With HSE06 hybrid DFT, we obtain for Ge substituting for Ta in M-YTaO4 [C2/c] (1 in 4) a theoretical max. energy gap near EF of 5.216 eV, a theoretical energy gap between occupied and unoccupied states of 0.000 eV, a total spin moment per cell of 1 μB and a highest spin moment of any atom of 0.250 μB. As measured, undoped YTaO4 (C2/c) has a band gap of 5.0 eV (transmittance).